Simulation summary

We ran PET-OMat-S (machine-learned potential) on Co2In3 [P-3m1] and found that its volume per atom is 18 Å³/atom.
We ran PET-OMat-S (machine-learned potential) on Ga3AlPAs3 [Pmm2] (-1.5% [100] uniaxial strain) and found that its volume per atom is 23 Å³/atom.
When TaNbB3 [Amm2] (+1.5% [010] uniaxial strain) is calculated with DFT-r2SCAN, the volume per atom is 10 Å³/atom.
We ran MACE-MPA-0 (machine-learned potential) on Cd2HgO3 [Imm2] and found that its volume per atom is 18 Å³/atom.
We ran PET-OMat-S (machine-learned potential) on USiS [P4/nmm] and found that its volume per atom is 19 Å³/atom. In the lab, it shows a volume of 19.59 Å³/atom (diffraction).
We ran DFT-r2SCAN on AgCd2GaO4 [Aem2] and found that its volume per atom is 15 Å³/atom.
When PbRuO3 [Pnma] is calculated with DFT-r2SCAN (remark: doubtful), the volume per atom is 12 Å³/atom.
We ran DFT-HSE06 on Nb2MoAl7Co [Cm] and found that its volume per atom is 15 Å³/atom.
When SrAg6Sn2 [P4/mmm] is calculated with SCAN+rVV10, the volume per atom is 21 Å³/atom.
We ran DFT-PBEsol on W2Co3Cu [R-3m] and found that its volume per atom is 12 Å³/atom.
When Ta4N5 [I4/m] (-2% biaxial strain in the (100) plane) is calculated with DFT-PBEsol, the volume per atom is 11 Å³/atom.
When Sr3CdO4 [Pm-3m] is calculated with PBEsol+U, the volume per atom is 16 Å³/atom.
When CuMnO2 [P-1] ((001)-plane biaxial strain: -1%) is calculated with DFT-PBEsol, the volume per atom is 11 Å³/atom. In experiments on unstrained CuMnO2 (C2/m), the volume is 11.38 Å³/atom (diffraction).
We ran MACE-MPA-0+D3(BJ) (machine-learned potential) on SeO2Cl2 [Fdd2] (pressurized to 8 GPa) and found that its volume per atom is 17 Å³/atom.
When monoclinic CaC2-III is calculated with DFT-PBEsol, the volume per atom is 16 Å³/atom. Experiment gives CaC2 (P-1) a volume of 16.32 Å³/atom (diffraction).
When RbMgBiCl6 [P312] (pressurized to 1.5 GPa) is calculated with DFT-r2SCAN, the volume per atom is 29 Å³/atom.